Formula & Symmetry & Case & measured & Method & Remark & Result \\
\hline
SnIn & Pm$\bar{3}$m & - & - & PET-MAD-S 1.6 (machine-learned potential) & - & mean atomic volume 26.4 Å3/atom \\
Ta2FeCoNi4 & Cmmm & - & - & DFT-HSE06 & doubtful: the cell isn't fully relaxed & density of electronic states g(E) within roughly 0.4 eV on either side of the Fermi level 0.431 states/eV per atom; degree of spin polarisation around E$_F$ -44.26 %; largest atomic spin magnetic moment 3.186 μB; ΔE$_{mix}$ vs. I4/mmm TaCoNi$_2$ and I4/mmm TaFeNi$_2$ -72.54 meV/atom \\
Al$_9$Co$_2$Sr & P6/mmm & - & - & DFT-PBEsol & - & phonon resistivity ρ$_{ph}$ perpendicular to c at T = 300 K 17.07 micro-ohm cm; phonon contribution to the c-axis resistivity at 300 K 8.751 micro-ohm cm; dimensionless electron–phonon coupling λ$_{el}$-ph 0.128; 300 K electron mean free path 25.86 nm \\
Si$_4$GeSn$_3$ & P2 & -1.2% [001] uniaxial strain & - & GFN1-xTB (tight binding) & - & energy difference ΔE with respect to the unstrained lattice 0.648 meV/atom; uniaxial normal stress (compression negative) -0.672 GPa \\
W$_3$Nb & Fm$\bar{3}$m & - & - & DFT-PBEsol & - & elastic stiffness c44 117.3 GPa; Poisson's ratio (Hill) 0.304; speed of sound (longitudinal, polycrystalline) 5.275 km s⁻¹; v$_t$ (polycrystal) 2.798 km s⁻¹; Θ$_D$ (elastic) 369.1 K \\
GeV2S4Se2 & P-3m1 & - & - & r2SCAN+rVV10 & - & net magnetic moment μ 0.23 μB/atom \\
Ga$_2$ZnMgBa & I$\bar{4}$m2 & +2% [110] uniaxial strain & - & MACE-MPA-0 (machine-learned potential) & - & energy difference ΔE with respect to the unstrained lattice 1.268 meV/atom; uniaxial normal stress (compression negative) 0.829 GPa \\
ZnHgCd$_2$Te$_4$ & Pmm2 & - & - & PBEsol+U+SOC & doubtful: the gap is so narrow that the bands may be crossed or inverted & computed band gap 0.03 eV \\
cinnabar-type cadmium telluride & P3$_1$21 & - & CdTe (F-43m): volume 34.01 Å³/atom (diffraction) & PET-MAD-S 1.6+D3(BJ) (machine-learned potential) & - & mean atomic volume 30.7 Å3/atom \\
SrCaTe2 & P4/mmm & - & - & PBEsol+D3 & - & enthalpy of formation -1.78 eV atom⁻¹ \\
CuZn$_2$As & Fm$\bar{3}$m & - & - & DFT-r2SCAN & - & mean atomic volume 15.3 Å3/atom \\
Au$_3$Pt$_2$ & R$\bar{3}$m & - & - & DFT-PBEsol & - & computed band gap 0.00 eV \\
Mg$_3$GeN$_3$ & R$\bar{3}$ & - & - & DFT-PBEsol & - & elastic stiffness c13 20.18 GPa; elastic stiffness c33 115.4 GPa; elastic stiffness c44 50.08 GPa; Poisson's ratio (Hill) 0.169; speed of sound (longitudinal, polycrystalline) 6.573 km s⁻¹; v$_t$ (polycrystal) 4.150 km s⁻¹ \\
TiHf$_3$N$_4$Br$_4$ & Pm & - & - & rVV10 & - & effective mass of electrons 1.28 m_0 \\
Pb3CdS2Se2 & R3m & -4.5% uniaxial strain along [11-20] & - & SCAN+rVV10 & - & computed band gap 0.73 eV \\
Zn$_2$AgLu & R$\bar{3}$m & in the LaAgZn$_2$ lattice & - & r2SCAN+SOC & - & density of electronic states g(E) within roughly 0.2 eV on either side of the Fermi level 0.704 states/eV per atom; mean Fermi speed 5.771 10⁵ m/s \\
ZrCaN$_2$ & R$\bar{3}$m & at p = 8 GPa & - & DFT-PBEsol & - & mean atomic volume 12.5 Å3/atom \\
KMg4Sb3 & R-3m & +3% biaxial strain in the (0001) plane, other dimensions held & - & GW (G₀W₀@r2SCAN) & - & computed E$_g$^dir 1.511 eV \\
Ag$_5$ScSi & P4/mmm & - & - & DFT-HSE06 & - & computed band gap 0.00 eV \\
In5Ga2P5As2 & R3m & +1.5% biaxial strain in the (0001) plane & - & DFT-HSE06 & - & mean atomic volume 25.5 Å3/atom \\
rhombohedral BFO & R3c & biaxially strained by +1% in the (10$\bar{1}$0) plane & unstrained BiFeO3 (R3c): volume 12.36 Å³/atom (296 K, diffraction) & DFT-HSE06 & - & mean atomic volume 12.7 Å3/atom \\
W3Si5Ge & C2 & - & - & DFT-r2SCAN & - & mean atomic volume 13.6 Å3/atom \\
Hf2TaNbGe2 & P-4m2 & - & - & DFT-r2SCAN & - & phonon resistivity ρ$_{ph}$ perpendicular to c at T = 300 K 13.48 micro-ohm cm; phonon contribution to the c-axis resistivity at 300 K 37.22 micro-ohm cm; dimensionless electron–phonon coupling λ$_{el}$-ph 0.264; 300 K electron mean free path 11.91 nm \\
ZrTeHBr & R3m & - & - & rVV10 & - & orientationally averaged effective hole mass (harmonic average) 0.780 m_0; G$_H$ 21.84 GPa; isotropic Young's modulus in the Voigt–Reuss–Hill (VRH) scheme 55.11 GPa; elastic stiffness c11 122.3 GPa; elastic stiffness c12 32.56 GPa \\